[HSE06] MoAs₂ (C2/m), (010)-oriented surface, film thickness 4.9 Å: electronic DOS in a window of about ±0.2 eV centered on the Fermi energy = 0.414 states/eV per atom
[MACE-MPA-0 (machine-learned potential)] PbCd5S2Se4 (Cm), neutral H interstitial, 36-atom cell, from the pure elements: defect formation energy = 0.5 eV
[AM05] YNa₂KCl₆ (R3), neutral V_Cl (site 1 of 2), 30-atom host supercell: total spin moment per cell = 1 μB, maximum atom-resolved spin moment = 0.469 μB
[vdW-DF2] Cd₂Cu₂Cs₂Se₃S (Cm) (remark: doubtful: the cell and its end members may not have kept one structure): energy relative to the composition-weighted average of CsCuCdSe₂ and CsCuCdS₂ in their Cmme forms = 1.836 meV per atom
[HISS] AsSBr (P21/m), sheet, 3 layers: theoretical bandgap = 2.3 eV; vs measured: bulk AsSBr (phase not stated): band gap = 2.5 eV (thermal gap from conductivity, conductivity versus temperature)
[HSE06] Ti3Si5C8 (Pm): theoretical widest band gap in the vicinity of the Fermi level = 1.835 eV, theoretical HOMO-LUMO gap = 1.835 eV
[r2SCAN] ZnMn₂O₆ (P-31m), (11-20)-oriented surface, film thickness 9.6 Å: valence band maximum below the vacuum level = 7.0 eV
[PBEsol] Fe₂La₃B₂N₃ (I4/mmm), (100)-oriented surface, film thickness 7.3 Å: E_vac − E_F = 2.6 eV
[rMS-RPBEl] MgTe (R-3m), 2D slab, thickness 1 layer: CBM depth below vacuum = 2.6 eV
[r²SCAN+rVV10] chalcopyrite ZnSiP₂, Ru_Zn, Ru doping level: 10%: total spin moment per cell = 2 μB, maximum atom-resolved spin moment = 0.797 μB
[optB88-vdW] ZnScMg₂ (P4mm), Al_Zn, 1 out of 8: electronic DOS in a window of about ±0.4 eV centered on the Fermi energy = 0.692 states/eV per atom
[PBEsol] Sc2FeRh5B2 (P4/mbm): unit cell dimension a = 9.174 Å, c = 3.049 Å; vs measured: a = 9.268, c = 3.057 Å (diffraction)
[HSE12] FeSeO₄ (Pmn2₁), (100)-oriented surface, film thickness 11.9 Å (remark: not the ground state; doubtful: the cell isn't fully relaxed): valence band maximum below the vacuum level = 7.6 eV
[PBEsol] M-NbGdO₄, Cd_Nb, 1 out of 4: total spin moment per cell = 25 μB, maximum atom-resolved spin moment = 6.821 μB
[RS-DDH] A-type Lu₂O₃ (P-3m1): theoretical bandgap = 6.1 eV; vs measured: Lu2O3 (Ia-3): band gap = 5.79 eV (optical spectra)
[LDA] YAu2Si2 (I4/mmm), Al substituting for Si, 1 in 10: electronic DOS in a window of about ±0.4 eV centered on the Fermi energy = 0.266 states/eV per atom